When stannous fluoride (space group P4_2/mnm) is calculated with MACE-MPA-0 (machine-learned potential), the volume is 20.1 Å³/atom. Experimentally, SnF2 (P212121) has a volume of 18.11 Å³/atom (diffraction).

We ran SevenNet-0 (machine-learned potential) on CoAg3 (space group Cmmm) and found that its volume is 16.2 Å³/atom.

We ran GFN1-xTB (tight binding) on SnGe7 (space group R3m) (+1.5% isotropic strain within the (0001) plane) and found that its volume is 25.7 Å³/atom.

When aluminum niobate (space group P2_1) is calculated with PBEsol, the volume is 9.8 Å³/atom.

We ran WC on Tl2AgAsI6 (space group Fm-3m) (at 2 GPa) and found that its volume is 34.9 Å³/atom.

We ran optB88-vdW on Hf2SSe3 (space group P3m1) (-0.5% isotropic strain within the (0001) plane) and found that its volume is 24.6 Å³/atom.

We ran Stillinger-Weber (force field) on Cd2Zn2SeTe3 (space group R3m) and found that its volume is 29.5 Å³/atom.

We ran PET-OMat-S (machine-learned potential) on W7Nb (space group P-4m2) (uniaxial strain ∥ [100]: -0.8%) and found that its volume is 16.6 Å³/atom.

When Au2In5 (space group I4/mmm) (under an applied pressure of 8 GPa) is calculated with PBE, the volume is 21.2 Å³/atom.

We ran PBE on GaAlBAs3 (space group C222_1) and found that its volume is 19.9 Å³/atom.

We ran PBEsol on Nb2HfSi6 (space group C222) and found that its volume is 14.8 Å³/atom.

We ran r2SCAN+rVV10 on HfSSe (space group P2_1/m) (uniaxial strain ∥ [001]: +0.8%) and found that its volume is 24.0 Å³/atom.